| Crystal | Space group | System | Functional | Average volume per atom [Å3/atom] | experiment |
|---|---|---|---|---|---|
| TaS₄ | P4/mcc, no. 124 | - | GGA-PBE | 19.2 | - |
| Cd₃STe₂ | I4̄m2, no. 119 | +1% biaxial strain in the (100) plane | GGA-PBE | 32.6 | - |
| BeCd₃S₂Se₂ | P3m1, no. 156 | - | PET-OMAD-S (machine-learned potential) | 23.6 | - |
| Sn₅Ge₅Si₂ | Cm, no. 8 | - | PET-OMat-S (machine-learned potential) | 28.1 | - |
| S | P3121 | - | LDA | 21.2 | S (Fddd): volume = 25.78 Å³/atom (diffraction) |
| Pb₃Zr₂TiO₉ | Pm, no. 6 | - | SevenNet-0+D3(BJ) (machine-learned potential) | 14.3 | - |
| GeSi4 | Cm | - | SevenNet-0 (machine-learned potential) | 21.0 | - |
| ordered HfSn₀.₅Si₀.₅O₄ | I4̄m2, no. 119 | - | LDA | 11.6 | - |
| ordered KCl₀.₅Br₀.₅ | R3̄m, no. 166 | - | GGA-PBE | 35.1 | - |
| RbGa₃ | I4̄m2, no. 119 | -2.4% biaxial strain in the (100) plane | GGA-PBE | 25.5 | - |
| Mg₂ZnO₃ | P3̄m1, no. 164 | -1.2% uniaxial strain along [0001] | rigid-ion Morse (force field) | 9.3 | - |
| Al4PAs2Sb | Pm | - | GFN1-xTB (tight binding) | 22.3 | - |
| TiWAl₆ | P4/mmm, no. 123 | - | PW91 | 15.5 | - |
| LaZnGa | P-6m2 | - | GGA-PBEsol | 22.3 | - |
| V₂W₂CN₃ | Pmm2, no. 25 | -1% biaxial strain in the (001) plane | PW91 | 9.6 | - |
| W₂SO₉ | Cmmm, no. 65 | - | SevenNet-0 (machine-learned potential) | 13.7 | - |
| sphalerite (zinc sulphide) | - | - | GGA-PBEsol | 19.3 | volume = 19.09 Å³/atom (diffraction) |
| fcc nickel | - | - | GGA-PBE | 10.9 | volume = 10.94 Å³/atom (diffraction) |
| TiOs₂ | P6₃/mmc, no. 194 | - | PET-MAD-S 1.6 (machine-learned potential) | 15.6 | - |
| YTaSe₂Te₂ | P6̄m2, no. 187 | - | PBE+D3(BJ) | 26.2 | - |
| In3AlN4 | Pm | -1% uniaxial strain along [100] | PET-OMAD-S (machine-learned potential) | 14.1 | - |
| Sc₃In₃GaN₇ | R3m, no. 160 | +2.25% biaxial strain in the (0001) plane | GGA-PBEsol | 11.9 | - |
| strontium cerate | P3m1, no. 156 | - | GGA-PBE | 15.7 | - |
| Co2Ni6Si3Ge | P3m1 | at 15 GPa | GFN1-xTB (tight binding) | 10.4 | - |
| GeSSe | P3m1 | - | LDA | 20.1 | - |
| C15 ZrV₂ | - | - | PET-OMat-S (machine-learned potential) | 16.5 | volume = 17.01 Å³/atom (diffraction) |
| Pt₃PdGeSi₃ | Pm, no. 6 | -1.5% biaxial strain in the (100) plane | PET-OMAD-S (machine-learned potential) | 14.9 | - |
| 2H-WSSe | P6₃mc, no. 186 | - | PBE+D3(BJ) | 18.5 | - |
| Ge₂Bi₂SeSTe₃ | Cm, no. 8 | at 4 GPa | MACE-MPA-0 (machine-learned potential) | 27.8 | - |
| InNaO | P4/mmm, no. 123 | +2.4% biaxial strain in the (001) plane | LDA | 16.5 | - |
| cubic potassium fluorosilicate | Fm3̄m, no. 225 | +3% uniaxial strain along [111] | r²SCAN | 14.6 | unstrained K2SiF6 (Fm-3m): volume = 14.99 Å³/atom (diffraction) |
| Li₂AuSb | F4̄3m, no. 216 | - | PET-MAD-S 1.6 (machine-learned potential) | 17.5 | volume = 16.71 Å³/atom (diffraction) |